Simulation summary

| Compound | Symmetry | Case | Functional | Result | measured |
|---|---|---|---|---|---|
| β-LiAg | Pm-3m | - | PBE | VRH Poisson's ratio 0.351 | - |
| diamond cubic Si | Fd-3m | at 6 GPa | PBEsol | VRH Poisson's ratio 0.275; speed of sound (longitudinal, polycrystalline) 9.048 km/s; shear sound speed (polycrystalline) 5.038 km/s; Θ_D (elastic) 626.7 K | Si (Fd-3m) at ambient pressure: Poisson's ratio 0.22 (298 K), longitudinal speed of sound 9.1 km/s, transverse speed of sound 5.5 km/s, Debye temperature 645 K (compiled low-temperature limit) |
| tetragonal ScAlN2 | P4/mmm | uniaxial [110] strain of -1% | PBEsol | VRH Poisson's ratio 0.190; speed of sound (longitudinal, polycrystalline) 10.60 km/s; shear sound speed (polycrystalline) 6.559 km/s; Θ_D (elastic) 1004 K | - |
| rock-salt NaCl | Fm-3m | - | PBE | VRH Poisson's ratio 0.249; speed of sound (longitudinal, polycrystalline) 4.513 km/s; shear sound speed (polycrystalline) 2.608 km/s; Θ_D (elastic) 302.7 K | Poisson's ratio 0.25 (298 K), longitudinal speed of sound 4.5 km/s (halite, isotropic polycrystal average), transverse speed of sound 2.58 km/s (halite, 298 K, isotropic average from elastic moduli), Debye temperature 281 K (298 K, calorimetric, room temperature fit) |